antifluorite Mg2Sn (space group Fm-3m) by DFT (r2SCAN) -> compression modulus 46 GPa; vs expt.: bulk modulus = 41.3 GPa (single crystal, from measured single-crystal elastic constants)
Ba$_2$HfTiO$_6$ (space group P4mm) by hybrid DFT (HSE06) -> calculated min. direct gap 4.09 eV